Compound & Space group & Case & Theory & Remark & V/N [Å^3/atom] & expt. \\
\hline
rock-salt silver chloride & - & - & DFT (PBE) & - & 22.0 & volume = 21.33 Å³/atom (diffraction) \\
GaAlAs2 & P3m1 & - & DFT (PBEsol) & - & 22.8 & - \\
WMo$_{2}$ & P$\bar{3}$m1, no. 164 & +1% biaxial strain in the (0001) plane & DFT (LDA) & - & 15.3 & - \\
silver selenide & Pn$\bar{3}$m, no. 224 & at 1.5 GPa & DFT (LDA) & - & 27.3 & Ag2Se (P212121) at ambient pressure: volume = 19.86 Å³/atom (290 K, diffraction) \\
NaFeMnO$_{4}$ & Imma, no. 74 & - & LAK & - & 11.2 & - \\
rock-salt SrSe & Fm-3m & at 8 GPa & PBEsol+D3(BJ) & - & 25.3 & SrSe (Fm-3m) at ambient pressure: volume = 30.23 Å³/atom (diffraction) \\
CdI2-type hafnium diselenide & - & - & vdW-DF-C09 & - & 24.4 & - \\
hcp tantalum & P6$_{3}$/mmc, no. 194 & - & DFT (PBEsol) & - & 18.2 & Ta (P-421m): volume = 18.44 Å³/atom (295 K, diffraction) \\
ZrNb4C2N3 & R3m & - & DFT (PBEsol) & - & 11.0 & - \\
SiCu$_{3}$ & Pm$\bar{3}$m, no. 221 & - & DFT (LDA) & - & 11.2 & - \\
ordered Si$_{0.5}$Ge$_{0.5}$ & P6$_{3}$/mmc, no. 194 & - & DFT (r2SCAN) & - & 17.8 & - \\
La$_{3}$Co$_{4}$In$_{2}$Sn$_{2}$ & Immm, no. 71 & - & DFT (PBE) & - & 22.5 & - \\
2H-aluminum nitride & - & at 3 GPa & PET-OMAD-S (machine-learned potential) & - & 10.3 & AlN (P63mc) at ambient pressure: volume = 10.43 Å³/atom (diffraction) \\
CdGe$_{2}$I$_{6}$ & P$\bar{3}$m1, no. 164 & - & r²SCAN+rVV10 & - & 35.9 & - \\
In$_{2}$NAs & P3m1, no. 156 & -1.5% biaxial strain in the (0001) plane & DFT (PBE) & - & 21.7 & - \\
chromium phosphide & P6$_{3}$/mmc, no. 194 & - & PET-OMat-S (machine-learned potential) & - & 12.3 & CrP (Pnma): volume = 12.47 Å³/atom (diffraction) \\
β-cobalt & - & - & MACE-MPA-0 (machine-learned potential) & - & 10.9 & volume = 11.13 Å³/atom (291 K, diffraction) \\
Pt$_{2}$AgCu$_{5}$ & Cmmm, no. 65 & - & SevenNet-l3i5 (machine-learned potential) & - & 13.7 & - \\
Ga3AlP3As & Cm & - & DFT (PBEsol) & - & 20.8 & - \\
GaAlNAs & P3m1, no. 156 & +1.2% uniaxial strain along [11-20] & DFT (PBEsol) & - & 16.1 & - \\
Ir$_{2}$PtNi & P3m1, no. 156 & - & PET-OMat-S (machine-learned potential) & - & 14.1 & - \\
Cu$_{2}$CdSnO$_{4}$ & P$\bar{3}$m1, no. 164 & - & DFT (r2SCAN) & - & 14.4 & - \\
PtNi7Si8 & Cm & -1.5% uniaxial strain along [010] & MACE-MPA-0 (machine-learned potential) & - & 12.5 & - \\
HfGe$_{2}$NbO$_{8}$ & Pmm2, no. 25 & - & PBE+D3(BJ) & - & 10.6 & - \\
TiTaCo3Al3 & Pmm2 & at 3 GPa & EAM (force field) & doubtful: it relaxed to a cell whose proportions differ from the given one's by over 8% & 14.2 & - \\
HCdOCl & P63mc & -1.2% uniaxial strain along [11-20] & DFT (PBE) & - & 16.1 & unstrained HCdOCl (P63mc): volume = 14.87 Å³/atom (diffraction) \\
YScAl4N6 & Cm & +0.75% biaxial strain in the (001) plane & PET-MAD-S 1.6 (machine-learned potential) & - & 10.0 & - \\
TaInS$_{2}$ & P$\bar{6}$m2, no. 187 & - & DFT (PBEsol) & - & 20.2 & - \\
CuBiO$_{2}$ & R$\bar{3}$m, no. 166 & - & SevenNet-l3i5 (machine-learned potential) & - & 13.7 & - \\
WSSe & Cm, no. 8 & +1.6% biaxial strain in the (100) plane & PET-MAD-S 1.6+D3(BJ) (machine-learned potential) & - & 19.9 & - \\
LaCoAgSi2 & I-4m2 & - & DFT (PBEsol) & - & 17.4 & - \\
Mg$_{3}$GeO$_{4}$ & Cm, no. 8 & - & DFT (LDA) & - & 10.5 & - \\